{"compound": "lithium thorium neptunium oxide (LiThNpO₆)", "space_group": "Pbcn", "method": "r²SCAN", "net spin moment [Bohr magnetons per atom]": 0.00}
{"compound": "barium palladium scandium oxide (BaPdSc₂O₆)", "space_group": "P2₁/c", "method": "r2SCAN+rVV10", "net spin moment [Bohr magnetons per atom]": 0.00}
{"compound": "iridium vanadium oxide (IrV₂O₇)", "space_group": "C2", "method": "r2SCAN+rVV10", "net spin moment [Bohr magnetons per atom]": 0.05}
{"compound": "aluminum zirconium nitride (AlZr₃N₅)", "space_group": "Cmcm", "method": "r²SCAN", "net spin moment [Bohr magnetons per atom]": 0.00}
{"compound": "barium yttrium indium silicide (BaY₃InSi₂)", "space_group": "Pmc2₁", "method": "GGA-PBEsol", "net spin moment [Bohr magnetons per atom]": 0.00}
{"compound": "nickel palladium hydride (Ni₃PdH)", "space_group": "Pm3̄m", "method": "GGA-PBEsol", "net spin moment [Bohr magnetons per atom]": 0.30}
{"compound": "vanadium silver arsenide (VAg₂As₂)", "space_group": "P4̄m2", "method": "r2SCAN+rVV10", "remark": "the magnetic order is undecided", "net spin moment [Bohr magnetons per atom]": 0.20}
{"compound": "palladium gallium oxide (PdGa₂O₅)", "space_group": "C2/c", "method": "r2SCAN+rVV10", "net spin moment [Bohr magnetons per atom]": 0.00}
{"compound": "gallium tin oxide (Ga₄SnO₈)", "space_group": "P2/m", "method": "r2SCAN+rVV10", "net spin moment [Bohr magnetons per atom]": 0.00}
{"compound": "zinc vanadium nitride (ZnVN₂)", "space_group": "Pna2₁", "method": "r2SCANh", "net spin moment [Bohr magnetons per atom]": 0.25}
{"compound": "lithium copper oxide (LiCuO₂)", "space_group": "R3̄m", "method": "r2SCAN+U", "net spin moment [Bohr magnetons per atom]": 0.00}
{"compound": "Ti₂Si₂O₇", "space_group": "C2/m", "method": "r2SCAN+U", "net spin moment [Bohr magnetons per atom]": 0.00}
{"compound": "Sr₃As₄O₁₂I₂", "space_group": "P3̄", "method": "r2SCAN+rVV10", "net spin moment [Bohr magnetons per atom]": 0.00}
{"compound": "CuSnP", "space_group": "Cmcm", "method": "r2SCAN+rVV10", "net spin moment [Bohr magnetons per atom]": 0.00}
{"compound": "strontium copper sulfide (SrCu₂S₂)", "space_group": "I4₁/amd", "method": "r²SCAN", "net spin moment [Bohr magnetons per atom]": 0.00}
{"compound": "hafnium tantalum nitride (HfTaN₃)", "space_group": "P6/mmm", "method": "r²SCAN", "net spin moment [Bohr magnetons per atom]": 0.00}
{"compound": "lanthanum molybdenum sulfide (La₃MoS₆)", "space_group": "P2₁/c", "method": "r2SCAN+rVV10", "net spin moment [Bohr magnetons per atom]": 0.00}
{"compound": "iron vanadium sulfide (Fe₂VS₄)", "space_group": "P3̄m1", "method": "r²SCAN", "net spin moment [Bohr magnetons per atom]": 0.00}
{"compound": "magnesium nickel oxide (MgNi₃O₆)", "space_group": "Cmmm", "method": "r²SCAN", "net spin moment [Bohr magnetons per atom]": 0.00}
{"compound": "MnCoNiAl intermetallic", "space_group": "Pmmm", "method": "r²SCAN", "net spin moment [Bohr magnetons per atom]": 1.24, "observed": "MnCoNiAl (alloy, Pm-3m): saturation moment per atom = 1.175 μB (5 K, magnetisation isotherm to 50 kOe)"}
{"compound": "calcium cobalt carbide (CaCoC)", "space_group": "P4₂/mmc", "method": "r²SCAN", "remark": "the magnetic order is undecided", "net spin moment [Bohr magnetons per atom]": 0.34}
{"compound": "Mn₃Se₂S", "space_group": "Cmcm", "method": "r2SCAN+rVV10", "net spin moment [Bohr magnetons per atom]": 0.00}
{"compound": "yttrium magnesium oxide (Y₂MgO₄)", "space_group": "Pnma", "method": "r²SCAN", "net spin moment [Bohr magnetons per atom]": 0.00}
{"compound": "yttrium platinum selenide (Y₂PtSe₄)", "space_group": "Pbam", "method": "r2SCAN+rVV10", "net spin moment [Bohr magnetons per atom]": 0.00}
{"compound": "Ba₄IrO₆(O₂)", "space_group": "P3₁21", "method": "r²SCAN", "net spin moment [Bohr magnetons per atom]": 0.00}
{"compound": "VCoAl2", "space_group": "P4/mmm", "method": "r²SCAN", "net spin moment [Bohr magnetons per atom]": 0.00}
{"compound": "BiSbF", "space_group": "P1", "method": "r2SCAN+rVV10", "net spin moment [Bohr magnetons per atom]": 0.00}
{"compound": "bismuth iron oxide (Bi₂Fe₂O₇)", "space_group": "P1", "method": "r2SCAN+U", "remark": "the magnetic order is undecided", "net spin moment [Bohr magnetons per atom]": 0.73}
{"compound": "V6PS", "space_group": "Pm-3", "method": "r²SCAN", "net spin moment [Bohr magnetons per atom]": 0.00}
{"compound": "NbAuSn₂ intermetallic", "space_group": "R3̄m", "method": "r²SCAN", "net spin moment [Bohr magnetons per atom]": 0.00}
{"compound": "ZnGeAsP", "space_group": "I2₁2₁2₁", "method": "r2SCAN+rVV10", "net spin moment [Bohr magnetons per atom]": 0.00}
{"compound": "VF2", "space_group": "P42/mnm", "method": "r2SCAN+U+rVV10", "net spin moment [Bohr magnetons per atom]": 0.00}